First-principles data

Pt3Ni2In (P4/mmm) / PBEsol (remark: without LO-TO splitting) / highest Γ-point phonon frequency 227 cm⁻¹
NaLiCuPS4 (I-4), under biaxial strain of -1.6% in the (001) plane / PBEsol (remark: without LO-TO splitting) / highest Γ-point phonon frequency 517 cm⁻¹
LT-TiPtGe, under biaxial strain of +0.8% in the (001) plane / PBEsol (remark: without LO-TO splitting) / highest Γ-point phonon frequency 249 cm⁻¹
InSbS3 (C2/m) / PET-OMAD-S+D3(BJ) (machine-learned potential) (remark: without LO-TO splitting) / highest Γ-point phonon frequency 315 cm⁻¹
InSe (C2/m), uniaxial strain ε = -1.5% along [001] / rVV10 (remark: doubtful: it relaxed to a cell whose proportions differ from the given one's by over 8%; without LO-TO splitting) / highest Γ-point phonon frequency 200 cm⁻¹; vs expt.: unstrained InSe (γ (3R), R3m): highest zone-centre phonon 225 cm⁻¹ (single crystal, A1 nonpolar mode, Raman scattering)
KAlGeO4 (I-4), at the lattice parameters of KAlSiO4 / r2SCAN (remark: without LO-TO splitting) / highest Γ-point phonon frequency 942 cm⁻¹
MgHg3S3Te (Pmn21) / MACE-MPA-0 (machine-learned potential) (remark: without LO-TO splitting) / highest Γ-point phonon frequency 281 cm⁻¹
CdS (P42/mnm), uniaxial strain ε = -3.6% along [110] / r2SCAN+D4 (remark: without LO-TO splitting) / highest Γ-point phonon frequency 319 cm⁻¹; vs expt.: CdS (F-43m): highest zone-centre phonon 246 cm⁻¹ (film, 4.1 nm, 100 K, in situ resonant Raman)
MnCd3O4 (Pmmm) / r2SCAN (remark: not the ground state; without LO-TO splitting) / highest Γ-point phonon frequency 462 cm⁻¹
HfTi2SiC4 (P3m1) / r2SCAN+D3(BJ)-ATM (remark: without LO-TO splitting) / highest Γ-point phonon frequency 833 cm⁻¹
In3Al3PAs5 (P3m1) / PBEsol (remark: without LO-TO splitting) / highest Γ-point phonon frequency 423 cm⁻¹
Ca2Co3Au (R-3m), +2% biaxial strain in the (10-10) plane, other dimensions held / r2SCAN (remark: without LO-TO splitting) / highest Γ-point phonon frequency 230 cm⁻¹
Sn3Pb2Si3 (P3m1), +1% equibiaxial strain in (10-10), other strain components zero / r2SCAN (remark: doubtful: differences from other cells or methods may come from unequal k-meshes, smearings or other settings; without LO-TO splitting) / highest Γ-point phonon frequency 314 cm⁻¹
MgTlO6I (P312) / r2SCAN (remark: without LO-TO splitting) / highest Γ-point phonon frequency 708 cm⁻¹
TiRu3B (Pm-3m) / SevenNet-0 (machine-learned potential) (remark: without LO-TO splitting) / highest Γ-point phonon frequency 516 cm⁻¹
Sr2GaBiO6 (C2/m), on the lattice of Sr2AuBiO6 / r2SCAN (remark: without LO-TO splitting) / highest Γ-point phonon frequency 673 cm⁻¹
Ba2AlTaO6 (Fm-3m), at p = 4 GPa / r2SCAN (remark: without LO-TO splitting) / highest Γ-point phonon frequency 805 cm⁻¹
LaPdSi (P-6m2) / PBEsol (remark: without LO-TO splitting) / highest Γ-point phonon frequency 309 cm⁻¹
Ba2Ta2O7 (Imma), +3.6% shear strain between [001] and [010] / PBEsol (remark: without LO-TO splitting) / highest Γ-point phonon frequency 857 cm⁻¹
TiPtAg (I4mm), on the lattice of TiNiAg / r2SCAN (remark: without LO-TO splitting) / highest Γ-point phonon frequency 280 cm⁻¹
wurtzite BeS, under biaxial strain of +1.5% in the (11-20) plane / r2SCAN (remark: without LO-TO splitting) / highest Γ-point phonon frequency 587 cm⁻¹
ZnIn2S2Se2 (P1), at p = 6 GPa / PET-OMat-S+D3(BJ) (machine-learned potential) (remark: without LO-TO splitting) / highest Γ-point phonon frequency 342 cm⁻¹
Sn2HfSiO8 (C2/m) / PET-MAD-S 1.6 (machine-learned potential) (remark: without LO-TO splitting) / highest Γ-point phonon frequency 809 cm⁻¹
AlScN2 (C2/m) / r2SCAN (remark: without LO-TO splitting) / highest Γ-point phonon frequency 784 cm⁻¹
KAgH3 (I4/mmm) / PBEsol (remark: without LO-TO splitting) / highest Γ-point phonon frequency 1365 cm⁻¹
Sr2SeF2 (I4/mmm) / PBEsol+D4+SOC (remark: without LO-TO splitting) / highest Γ-point phonon frequency 321 cm⁻¹
CaAu2Sn2 (P21/m) / r2SCAN (remark: without LO-TO splitting) / highest Γ-point phonon frequency 170 cm⁻¹
periclase (MgO) / PET-OMAD-S (machine-learned potential) (remark: without LO-TO splitting) / highest Γ-point phonon frequency 399 cm⁻¹; vs expt.: highest zone-centre phonon 396.5 cm⁻¹ (rocksalt, single crystal, 295 K, infrared reflectance)
MoRu3Ge2 (P4/mmm) / PET-OMAD-S (machine-learned potential) (remark: without LO-TO splitting) / highest Γ-point phonon frequency 262 cm⁻¹
Sn3Si7 (R3m) / r2SCAN (remark: without LO-TO splitting) / highest Γ-point phonon frequency 482 cm⁻¹
ScCu4Ga (F-43m) / vdW-DF-C09 (remark: without LO-TO splitting) / highest Γ-point phonon frequency 364 cm⁻¹
MgHg3O4 (I4/mmm) / PBEsol (remark: without LO-TO splitting) / highest Γ-point phonon frequency 417 cm⁻¹